Calculated properties

PET-OMAD-S (machine-learned potential) predicts that HfGeS [P4/nmm] has an atomic volume of 16.9 A^3/atom. Experiment gives it a volume of 17.25 Å³/atom (diffraction).

HSE06 predicts that the (10$\bar{1}$0) facet of hafnium indium nitride Hf$_{6}$In$_{2}$N [P$\bar{3}$m1] (10.8 Å thick) has a density of states within about 0.2 eV of the Fermi energy of 0.676 states/eV per atom.

r²SCAN gives As substituting for Te (site 6 of 7) in W4STe7 [Pm] (1 in 14) (remark: doubtful: the moment doesn't fit the electron count, so bands are partly filled on this k-mesh) a net spin magnetic moment per cell of 0.750 μB and a maximum local spin moment of 0.147 μB.

PBEsol predicts that the gold gallium telluride Au$_{2}$GaTe$_{3}$ [Cc] has a formation enthalpy of -0.11 eV per atom.

r²SCAN predicts that NiTeO$_{4}$ [Imma] (remark: not the ground state) has a formation enthalpy of -0.96 eV per atom.

r²SCAN gives the point defect Cu$_{Mn}$ in Li$_{2}$MnSiO$_{4}$ [Pmn2$_{1}$] (1 out of 4) an a-axis lattice constant of 6.282 Å, a unit-cell parameter b of 5.301 Å, a lattice constant c of 4.949 Å, a mean dopant–neighbour distance over the 4 closest atoms of 1.992 Å and a relative change in mean atomic volume of -1.203 %.

HISS gives the (11-20) surface of Cd2Zn3STe4 [R3m] (6.5 Å film) a CBM depth below vacuum of 3.33 eV.

PBEsol predicts that the (100) facet of indium aluminum phosphide In$_{2}$Al$_{3}$P$_{5}$ [C2] (17.8 Å thick) has a CBM depth below vacuum of 3.58 eV.

r²SCAN gives the point defect Lu$_{Pt}$ in half-Heusler TiPtGe (1 out of 8) a net spin magnetic moment per cell of 3 μB and a maximum local spin moment of 1.240 μB.

PBEsol predicts that the (001) facet of lanthanum nickel silicide La$_{2}$Ni$_{3}$Si$_{2}$ [C2/m] (5.9 Å thick) has a density of states within about 0.2 eV of the Fermi energy of 0.779 states/eV per atom.

r²SCAN gives InBP$_{2}$ (11$\bar{2}$0) [R3m] (3.6 Å thick) an E$_{vac}$ − E$_{VBM}$ of 5.44 eV.

vdW-DF3-opt2 predicts that the point defect Ga$_{Ti}$ in rock-salt TiN (1 out of 16) (remark: doubtful: it includes the strain energy of another functional's geometry) has a substitutional energy of 4.50 eV.